CuInSe2 (copper indium diselenide) (R3m, No. 160) / PET-OMat-S (machine-learned potential) / B0: 50 GPa [measured: CuInSe2 (I-42d): bulk modulus = 72 GPa (X-ray diffraction in a diamond anvil cell)]
Li1 Na1 Se1 (F-43m, No. 216) / PET-OMat-S (machine-learned potential) / B0: 27 GPa
Nb1 O8 Ta3 (P2/m, No. 10) / SevenNet-0 (machine-learned potential) / B0: 212 GPa
Ag4 Br1 Cl4 Cs1 I1 K1 (Pm, No. 6) / PET-OMat-S+D3(BJ) (machine-learned potential) (remark: doubtful: it relaxed to a cell whose proportions differ from the given one's by over 8%) / B0: 13 GPa